CoFeSiV [F4̄3m, #216] was studied in r2SCAN meta-GGA, where its net moment equals 0.50 μB/atom. In experiments on CoFeSiV (alloy, Fm-3m), the saturation moment per atom is 0.525 μB (film, 10 K, saturation magnetisation).
α-AgMgSb was studied in r2SCANh, where its net moment equals 0.00 μB/atom.
AuBiS₂ [P2₁/m, #11] was studied in r2SCAN+rVV10, where its net moment equals 0.00 μB/atom.
Within r2SCAN meta-GGA, InIrZn [P4₂/mmc, #131] is found to have a net moment of 0.00 μB/atom.
AsBa₇O₄₈W₁₆ [P1, #1] was studied in r2SCAN+U (remark: the magnetic order is undecided), where its net moment equals 0.24 μB/atom.
Within r2SCAN+rVV10, KNa₅P₂ [Immm, #71] is found to have a net moment of 0.00 μB/atom.
Within r2SCAN meta-GGA, Pt₂Ru [Immm, #71] is found to have a net moment of 0.48 μB/atom.
BaGaPd₂ [Pnma, #62] was studied in r2SCAN+rVV10, where its net moment equals 0.00 μB/atom.
Within r2SCAN meta-GGA, ReSiZr [P6̄2m, #189] is found to have a net moment of 0.00 μB/atom.
AuHgK₂ [P2₁/m, #11] was studied in r2SCAN meta-GGA, where its net moment equals 0.00 μB/atom.
S₂₈Si₅Y₁₂ [P1, #1] was studied in r2SCAN+rVV10, where its net moment equals 0.00 μB/atom.
Within r2SCAN+rVV10, CrO2F2 [P21/c] is found to have a net moment of 0.00 μB/atom.
As₂BaGa₂O₇ [R32, #155] was studied in HSE06 hybrid DFT, where its net moment equals 0.00 μB/atom.
Within HSE06 hybrid DFT, HgMg₂Se₃ [Cc, #9] is found to have a net moment of 0.00 μB/atom.
Sc2Mg3Hg3 [P63/mcm] was studied in r2SCAN meta-GGA, where its net moment equals 0.00 μB/atom.
Within r2SCAN+rVV10, Cs2PrF5 [Pnma] (remark: 4f moments left out) is found to have a net moment of 0.00 μB/atom.
Within r2SCAN meta-GGA, IrMo₃Ta₄ [Im3̄m, #229] is found to have a net moment of 0.00 μB/atom.
Within r2SCAN+U+rVV10, Ba₁₆I₄₈MgMn₇ [P1̄, #2] (remark: the magnetic order is undecided) is found to have a net moment of 0.07 μB/atom.
Within r2SCAN+U, Sr8PbCu7F32 [Immm] (remark: the magnetic order is undecided) is found to have a net moment of 0.02 μB/atom.
Ag₇Al₈LiS₁₆ [I4̄, #82] was studied in r2SCAN meta-GGA, where its net moment equals 0.00 μB/atom.
Within r2SCAN meta-GGA, Ti4MnRu3 [P4/mmm] (remark: the magnetic order is undecided) is found to have a net moment of 0.14 μB/atom.
Within r2SCAN meta-GGA, Mo₁₅S₁₉ [P6₃/m, #176] (remark: the magnetic order is undecided) is found to have a net moment of 0.03 μB/atom.
Within r2SCAN meta-GGA, FePd4 [I4/m] is found to have a net moment of 0.92 μB/atom.
Within r2SCAN+rVV10, triclinic BiO₄Ta is found to have a net moment of 0.00 μB/atom.
CaIrNi [Imma, #74] was studied in r2SCAN meta-GGA, where its net moment equals 0.07 μB/atom.
Within r2SCANh, HfMo₈O₃₂Zr₃ [C2, #5] is found to have a net moment of 0.00 μB/atom.
Within r2SCAN+rVV10, Ga₂Sm [P6/mmm, #191] (remark: 4f moments left out) is found to have a net moment of 0.00 μB/atom.
Within r2SCAN meta-GGA, HfTaV₄ [F4̄3m, #216] (remark: the magnetic order is undecided) is found to have a net moment of 0.32 μB/atom.
Within HSE06 hybrid DFT, O₉Sb₂Te₃ [P2₁/c, #14] is found to have a net moment of 0.00 μB/atom.
TiS2 [R3m] was studied in r2SCAN+rVV10, where its net moment equals 0.00 μB/atom.
Zn(IO3)2 [P21] was studied in HSE06 hybrid DFT, where its net moment equals 0.00 μB/atom.
AsCu₃Se₄ [P4̄3m, #215] was studied in r2SCAN meta-GGA, where its net moment equals 0.00 μB/atom.